Simulation summary

HSE06 hybrid DFT run on SnGeTe (#129) finished: volume = 26.6 Å³/atom
HISS run on Hf2Ti3Ir (R-3m) finished: volume = 18.0 Å³/atom
r2SCAN+D3(BJ)-ATM+SOC run on Ti4ZnInO2 (#187), (10-10) in-plane biaxial strain of -1.2% finished: volume = 13.2 Å³/atom
GGA-PBEsol run on ScAl3N4 (#38), at a pressure of 4 GPa finished: volume = 11.2 Å³/atom
WC run on PbSiN2 (I-42d) finished: volume = 13.5 Å³/atom
r2SCAN meta-GGA run on SnGe5C2 (Cmm2), at 4 GPa finished: volume = 17.4 Å³/atom
DFT-LDA run on Ga4NPSbAs (I-4) finished: volume = 19.1 Å³/atom
OFR2 run on Ba2Ag2In (#71) finished: volume = 30.3 Å³/atom
PET-OMat-S (machine-learned potential) run on chalcopyrite cadmium germanium phosphide (#122) finished: volume = 23.1 Å³/atom; vs experimental value: volume 22.15 Å³/atom (diffraction)
GGA-PBEsol run on Cs2KMoBr3F3 (Fmm2) finished: volume = 27.8 Å³/atom
MS0 run on Sb2O2Se (#139) finished: volume = 16.8 Å³/atom
r2SCAN meta-GGA run on Nb6TiPt (Pm-3) finished: volume = 17.6 Å³/atom
MS-B86bl run on W2ZnO4 (Fd-3m) finished: volume = 11.2 Å³/atom
HSE06 hybrid DFT run on Fe2Co2PtNi (#123) finished: volume = 12.5 Å³/atom
r2SCAN meta-GGA run on PdPt5Fe2 (I4/mmm) (remark: not the ground state) finished: volume = 14.6 Å³/atom
PET-MAD-S 1.6 (machine-learned potential) run on Sn2SiGe4C (#8) finished: volume = 21.8 Å³/atom
SG4 run on ScY3Ag2 (#123) finished: volume = 24.7 Å³/atom
GGA-PBEsol run on Ti3Zn6SiGe2 (#12) finished: volume = 14.2 Å³/atom
rev-vdW-DF2 run on Ba3NAs (#194) finished: volume = 31.5 Å³/atom
TM run on Zn5Se2Te3 (#119) finished: volume = 25.6 Å³/atom
HSEsol run on Sc2ZnAl (P4/mmm), +1% biaxial strain in the (110) plane finished: volume = 18.8 Å³/atom
mBEEF run on Co4RuWSi4 (#65) finished: volume = 11.9 Å³/atom
r2SCAN meta-GGA run on TaAgCu2 (#225) finished: volume = 14.2 Å³/atom
GGA-PBEsol run on gallium niobate (#216), -0.75% [110] uniaxial strain finished: volume = 25.0 Å³/atom; vs experimental value: unstrained GaNbO4 (C2): volume 12.59 Å³/atom (diffraction)
PET-OMat-S (machine-learned potential) run on Be2ZnCdSe4 (#6) finished: volume = 21.5 Å³/atom
GGA-PBEsol run on CaPtN (#131), (110) in-plane biaxial strain of +4.5% finished: volume = 17.2 Å³/atom
GGA-PBEsol run on Zn3Al (#194) finished: volume = 14.8 Å³/atom
GGA-PBEsol run on ScAgZn2 (#225) finished: volume = 16.0 Å³/atom
HSE06 hybrid DFT run on BaMgZn2 (#38) finished: volume = 28.2 Å³/atom
SevenNet-0 (machine-learned potential) run on RbBrF2 (P63/mmc) finished: volume = 28.1 Å³/atom
r2SCAN meta-GGA run on YWN3 (#63) finished: volume = 13.6 Å³/atom
GGA-PBEsol run on yttrium oxytelluride (#139), +0.8% [100] uniaxial strain finished: volume = 18.7 Å³/atom